With HSE06@PBE, we obtain for the (110) surface of SnGeSe2 (Cmc21) (4.2 Å film) an IP of 5.75 eV.
With HSE06@PBE, we obtain for a Sb dopant on a Si site (Sb_Si) (site 3 of 4) in monoclinic SiC (carborundum) (Cm) (1/16 substitution) a theoretical max. energy gap near E_F of 1.280 eV, a theoretical HOMO-LUMO gap of 0.850 eV, a total spin moment per cell of 1 Bohr magnetons and a maximum site-projected spin moment of 0.097 Bohr magnetons. When undoped SiC (4H, P63mc) is measured, the band gap is 3.27 eV (indirect).
Calculations on a film with its surfaces parallel to the (0001) planes of SiO2 (silicon(IV) oxide) (roughly 13 Å in thickness, outermost O sites occupied by Se) with DFT-PBEsol yield an IP of 6.47 eV.
Calculations on MoFe2Al (I4/mmm) with DFT-r2SCAN yield a unit-cell parameter a of 4.206 Å and a c-axis length of 5.857 Å.
With WC, we obtain for an Y dopant on a Mg site (Y_Mg) in trigonal Zn2MgO3 (P3m1) (+0.75% biaxial strain in the (0001) plane (cubic {111}), 1 in 4 substituted) (remark: doubtful: it includes the strain energy of another functional's geometry) a substitution energy E_sub of -0.70 eV.
With MACE-MPA-0 (machine-learned potential), we obtain for monoclinic MoHfO5 (Pm) a volume of 14.6 Å³ per atom.
With DFT-r2SCAN, we obtain for the monoclinic Ga3Pd7(010) surface (C2/m) (film thickness 6.2 Å) (remark: doubtful: it includes the strain energy of another functional's geometry) an E_surf of 1.54 J m-2.
With BLYP, we obtain for the orthorhombic Ga2InP2As(100) surface (Imm2) (film thickness 6.1 Å) an IP of 4.77 eV.
Calculations on the (110) surface of MnNiZn2 (P4/mmm) (7.4 Å film) with DFT-PBEsol yield a N(E) within ~0.2 eV of E_F of 0.680 states/eV per atom, a DOS spin polarization near E_F of -29.01 % and a maximum site-projected spin moment of 3.113 Bohr magnetons.
Calculations on the monoclinic CdNiPt2(010) surface (C2/m) (film thickness 8.3 Å) with LDA (VWN) yield a theoretical bandgap of 0.00 eV.
Calculations on the monoclinic Al2InSc2N5(110) surface (C2/m) (film thickness 8.8 Å) with DFT-PBE yield a conduction band minimum below the vacuum level of 2.83 eV.
With DFT-PBEsol, we obtain for tetragonal SnSrP (P4/nmm) a unit-cell parameter a of 4.324 Å, a c-axis length of 8.891 Å, a D_calc of 4.741 g/cm^3, an average distance from each atom to its closest neighbor of 2.645 Å and a minimum interatomic distance of 2.459 Å. When it is measured, a = 4.345, c = 8.942 Å (NbCrN type).
With DFT-PBE, we obtain for a S dopant on a Br site (S_Br) in tetragonal PbFBr (P4/nmm) (1/8 substitution) a total spin moment per cell of 0.999 Bohr magnetons and a maximum site-projected spin moment of 0.453 Bohr magnetons.
With revPBE, we obtain for hexagonal CaCdAsCl (P-6m2) (remark: doubtful: so small a gap may close between the k-points) a theoretical bandgap of 0.04 eV.
Calculations on the tetragonal ZnPdTi2(110) surface (P4mm) (film thickness 6.8 Å) with DFT-PBE yield a work function Φ of 4.37 eV.
Calculations on a Si dopant on a Ga site (Si_Ga) in GaP (gallium monophosphide) (1/16 substitution) with DFT-PBEsol yield a theoretical max. energy gap near E_F of 1.418 eV and a theoretical HOMO-LUMO gap of 0.000 eV. Experimentally, undoped GaP (F-43m) has a band gap of 2.26 eV (300 K).
Calculations on a neutral Te vacancy (V_Te) in hexagonal cadmium(II) telluride (36-atom supercell, Te-rich conditions) with revPBE+D3(BJ) (remark: doubtful: it includes the strain energy of another functional's geometry) yield an E_f of 2.43 eV.
With HSE06@PBE, we obtain for rhombohedral MgSiO3 (magnesium metasilicate) (R3c) a theoretical smallest direct gap of 7.071 eV. When MgSiO3 (enstatite, Pbca) is measured, the band gap is 8.8 eV (300 K, normal-incidence specular reflectance).
With DFT-PBEsol, we obtain for a neutral H interstitial in rock-salt NaF (Fm-3m) (32-atom cell) (remark: doubtful) a maximum site-projected spin moment of 0.345 Bohr magnetons.
Calculations on the tetragonal NbHf4C5(110) surface (I4/mmm) (film thickness 6.9 Å) with PET-OMat-S (machine-learned potential) yield an E_surf of 1.63 J m-2.
Calculations on an Ag dopant on a Mg site (Ag_Mg) (site 1 of 2) in monoclinic ZnMg4O5 (C2/m) (1/12 substitution) with WC yield a theoretical max. energy gap near E_F of 1.818 eV and a theoretical HOMO-LUMO gap of 0.222 eV.
Calculations on cubic Y3LaSe4 (Pm-3m) with DFT-PBE yield a formation energy per atom of -1.81 eV atom⁻¹.
Calculations on the (11-20) facet of trigonal LuScO3 (lutetium scandium oxide) (P3m1) (film thickness 6.9 Å) with DFT-PBE (remark: doubtful: it includes the strain energy of another functional's geometry) yield an E_surf of 1.32 J m-2.
With DFT-PBE, we obtain for monoclinic Sn2ZrGeSi2N8 (Pm) a volume of 13.9 Å³ per atom.
With optB88-vdW, we obtain for rhombohedral Ga2SeS (R3m) a theoretical bandgap of 1.04 eV.
With PET-OMat-S (machine-learned potential), we obtain for a Zr dopant on a Ti site (Zr_Ti) in rhombohedral TaTiC2 (R-3m) (1/7 substitution) a substitution energy E_sub of 0.22 eV.
With DFT-r2SCAN, we obtain for orthorhombic NiFeSi (Cmcm) (remark: not the ground state; doubtful: it includes the strain energy of another functional's geometry) a formation energy per atom of -0.22 eV atom⁻¹.
Calculations on the rhombohedral ZnCoAsBr(11-20) surface (R3m) (film thickness 5.3 Å) with DFT (LDA) yield a N(E) within ~0.2 eV of E_F of 0.846 states/eV per atom.
With DFT-HSE06, we obtain for a two-dimensional structure of 1T-hafnium(IV) sulfide (P-3m1) (2 layers thick) a conduction band minimum below the vacuum level of 4.96 eV.
With MACE-MPA-0 (machine-learned potential), we obtain for chalcopyrite lithium gallium diselenide a lowest zone-center optical phonon frequency (negative if imaginary) of 69.17 cm-1.
With MACE-MPA-0+D3(BJ) (machine-learned potential), we obtain for monoclinic AuSbO4 (C2/c) a bulk modulus of 36 GPa.
With DFT-PBEsol, we obtain for trigonal In4B4N4AsP3 (P3m1) a D_calc of 5.396 g/cm^3, an average distance from each atom to its closest neighbor of 1.819 Å, a unit-cell parameter a of 6.726 Å, a c-axis length of 5.706 Å, a mean nearest-neighbour (NN) distance of phosphorus for a coordination number of 3 of 2.052 Å and a mean nearest-neighbour (NN) distance of arsenic for a coordination number of 3 of 2.145 Å.